DFT results

We ran SevenNet-0 (machine-learned potential) on V3Pb in #63 (remark: doubtful) and found that its mean atomic volume is 16.3 Å^3/atom. In the lab, V3Pb (Pm-3n) shows a volume of 15.04 Å³/atom (diffraction).
We ran DFT-PBEsol on ScMnGe in #189 and found that its mean atomic volume is 15.7 Å^3/atom.
We ran DFT-PBEsol on LuNi2Si2 in #139 and found that its mean atomic volume is 14.1 Å^3/atom.
We ran optPBE-vdW on AlAu2Cu9 in #164 and found that its mean atomic volume is 13.5 Å^3/atom.
We ran vdW-DF-cx on Li2AlIrO4 in #10 (+2% biaxial strain in the (100) plane) and found that its mean atomic volume is 9.4 Å^3/atom.
We ran DFT-PBEsol on tetragonal SiS2 in #122 (+0.8% biaxial strain in the (100) plane) and found that its mean atomic volume is 22.0 Å^3/atom. Experiment gives unstrained SiS2 (I-42d) a volume of 21.34 Å³/atom (diffraction).
We ran DFT-PBEsol on Sr2F2ClBr in #99 and found that its mean atomic volume is 20.3 Å^3/atom.
When CdZnS2 in #115 is calculated with DFT-r2SCAN, the mean atomic volume is 22.3 Å^3/atom.
We ran PET-OMat-S (machine-learned potential) on scheelite-type BaWO4 in I41/a and found that its mean atomic volume is 17.7 Å^3/atom.
When Pt2Cu2Al in #139 is calculated with PET-OMat-S (machine-learned potential), the mean atomic volume is 13.7 Å^3/atom.
When Zr3Au2Cd in #123 is calculated with HSE03+SOC, the mean atomic volume is 20.1 Å^3/atom.
We ran DFT-PBEsol on NaAlS2 in #166 and found that its mean atomic volume is 21.2 Å^3/atom.
We ran PET-OMAD-S (machine-learned potential) on Ga3AlPAs3 in #25 (-1.5% biaxial strain in the (001) plane) and found that its mean atomic volume is 21.8 Å^3/atom.
When Mg3Zn3S2Te4 in P1 is calculated with PET-OMat-S+D3(BJ) (machine-learned potential), the mean atomic volume is 26.9 Å^3/atom.
We ran PET-OMAD-S (machine-learned potential) on MgSeO in P213 and found that its mean atomic volume is 14.7 Å^3/atom.
We ran HISS on Ir3Zn in #47 and found that its mean atomic volume is 13.8 Å^3/atom.